{"compound": "AuNi₃La₄", "space_group": "#25", "method": "r2SCAN meta-GGA", "volume [Å3/atom]": 24.0}
{"compound": "maximum microcline (AlKSi₃O₈)", "method": "r2SCAN meta-GGA", "volume [Å3/atom]": 14.0}
{"compound": "FePbO₄", "space_group": "#13", "method": "r2SCAN+U", "volume [Å3/atom]": 11.5}
{"compound": "Mg2Au6Ga", "space_group": "P42/mnm", "method": "r2SCAN meta-GGA", "volume [Å3/atom]": 17.1}
{"compound": "NbSn2", "space_group": "P6222", "method": "r2SCAN meta-GGA", "volume [Å3/atom]": 20.7, "observed": "NbSn2 (Fddd): volume 22.12 Å³/atom (diffraction)"}
{"compound": "Cu₂Cs₂Br₅", "space_group": "#12", "method": "r2SCAN+rVV10", "volume [Å3/atom]": 31.5}
{"compound": "HfCrAl", "space_group": "Imma", "method": "r2SCAN meta-GGA", "volume [Å3/atom]": 17.0}
{"compound": "Ra2ScPuO6", "space_group": "Fm-3m", "method": "r2SCAN+U", "volume [Å3/atom]": 15.7}
{"compound": "Na2BaPuCl8", "space_group": "P2/m", "method": "r2SCAN+rVV10", "volume [Å3/atom]": 26.7}
{"compound": "CuMgAs2O7", "space_group": "P21/c", "method": "r2SCAN meta-GGA", "volume [Å3/atom]": 12.0}
{"compound": "magnesium orthotitanate (Mg₂TiO₄)", "space_group": "#5", "method": "r2SCAN meta-GGA", "volume [Å3/atom]": 10.7}
{"compound": "AlCu₃Sc₂", "space_group": "#194", "method": "r2SCAN meta-GGA", "volume [Å3/atom]": 15.4}
{"compound": "Zn₂Ni₃Ti", "space_group": "#164", "method": "r2SCAN meta-GGA", "volume [Å3/atom]": 12.1}
{"compound": "In₂ZnSc", "space_group": "#40", "method": "r2SCAN meta-GGA", "volume [Å3/atom]": 20.6}
{"compound": "MgI2·8H2O", "space_group": "Cmce", "method": "r2SCAN+rVV10", "volume [Å3/atom]": 11.5}
{"compound": "cubic CsPbBr3", "space_group": "Pm-3m", "method": "r2SCAN+rVV10", "volume [Å3/atom]": 40.7, "observed": "volume 40.45 Å³/atom (diffraction)"}